Simulation summary

With CHGNet 0.3.0 (machine-learned potential), we obtain for N-niobia [C2/m] ((001) biaxial strain, ε = +2%) a cell volume per atom of 15.2 Å³ per atom. As measured, unstrained Nb2O5 (C2/c) has a volume of 11.91 Å³/atom (diffraction).

With r2SCAN+rVV10, we obtain for O₃PdTe [P2₁/m] ((001) biaxial strain, ε = +1%) a cell volume per atom of 15.2 Å³ per atom.

Calculations on SnClI [Pnma] (-0.5% uniaxial strain along [010]) with rev-vdW-DF2 yield a cell volume per atom of 31.1 Å³ per atom.

With rev-vdW-DF2, we obtain for S₂Se₂SnW [P3̄m1] a cell volume per atom of 21.7 Å³ per atom.

With PET-OMat-S (machine-learned potential), we obtain for PbSe₂Sn₃Te₂ [Fmm2] a cell volume per atom of 31.9 Å³ per atom.

With GFN1-xTB (tight binding), we obtain for Al₆As₄NP [Pm] a cell volume per atom of 19.7 Å³ per atom.

Calculations on AuGaS₂ [I4̄2d] with r²SCAN (remark: doubtful: two programs disagree under PBEsol) yield a cell volume per atom of 21.1 Å³ per atom.

With PET-OMAD-S+D3(BJ) (machine-learned potential), we obtain for Sb₄Se₃ [R3̄m] ((0001) biaxial strain, ε = +3%) a cell volume per atom of 26.1 Å³ per atom.

Calculations on Ag₂InSbTe₄ [C2] with PBEsol (remark: doubtful: it relaxed to a cell whose proportions differ from the given one's by over 8%) yield a cell volume per atom of 34.5 Å³ per atom.

With r²SCAN, we obtain for half-Heusler ErNiSb ((110) biaxial strain, ε = +1%) a cell volume per atom of 20.9 Å³ per atom. Experiment gives unstrained ErNiSb (F-43m) a volume of 20.55 Å³/atom (diffraction).

With PBEsol, we obtain for Bi₂Fr₉Sb [Immm] a cell volume per atom of 50.8 Å³ per atom.

Calculations on Cu₃O₂ [R3̄m] with r²SCAN yield a cell volume per atom of 12.6 Å³ per atom.

With MACE-MPA-0+D3(BJ) (machine-learned potential), we obtain for MoSe₂ (molybdenum diselenide) [P6̄m2] (at a pressure of 4 GPa) a cell volume per atom of 19.4 Å³ per atom.

With r²SCAN, we obtain for ordered Mg₀.₂₅Hg₀.₇₅Se₀.₇₅Te₀.₂₅ [P3m1] ((112̄0) biaxial strain, ε = +3%) a cell volume per atom of 31.1 Å³ per atom.

With r²SCAN, we obtain for Rh2Ga2Sn [P-3m1] a cell volume per atom of 16.9 Å³ per atom.

Calculations on In₂Ni₅ [Cccm] ((001) biaxial strain, ε = +1.5%) with PBEsol yield a cell volume per atom of 13.3 Å³ per atom.

Calculations on Hg2ZnSeTe2 [P3m1] with PBEsol yield a cell volume per atom of 30.4 Å³ per atom.

With rVV10, we obtain for C₁₀H₈Br₂F₂N₂Pt [P1̄] (at a pressure of 0.5 GPa) a cell volume per atom of 11.8 Å³ per atom.

With SG4, we obtain for SrIr3Ga2 [P6/mmm] a cell volume per atom of 17.5 Å³ per atom.

With PET-OMat-S (machine-learned potential), we obtain for Pt3Ni2CuAl6 [Cmmm] (-1.5% biaxial strain in the (001) plane) a cell volume per atom of 13.6 Å³ per atom.

Calculations on C₆H₁₀Cl₄N₄Pt [P1̄] (at a pressure of 1 GPa) with HSE06+D3 yield a cell volume per atom of 11.9 Å³ per atom. Experiment gives C6H10Cl4N4Pt (P-1) at ambient pressure a volume of 12.77 Å³/atom (293 K, diffraction).

Calculations on C₅Si₃TaTi [Cm] with r²SCAN yield a cell volume per atom of 11.6 Å³ per atom.

With CHGNet 0.3.0 (machine-learned potential), we obtain for NiAs-type AlAs [P63/mmc] (+1% biaxial strain in the (0001) plane) a cell volume per atom of 18.8 Å³ per atom. As measured, unstrained AlAs (F-43m) has a volume of 22.67 Å³/atom (diffraction).

Calculations on γ-tellurium dioxide [P2₁2₁2₁] (-2% [001] uniaxial strain) with r²SCAN yield a cell volume per atom of 15.5 Å³ per atom. As measured, unstrained TeO2 (P212121) has a volume of 15.23 Å³/atom (diffraction).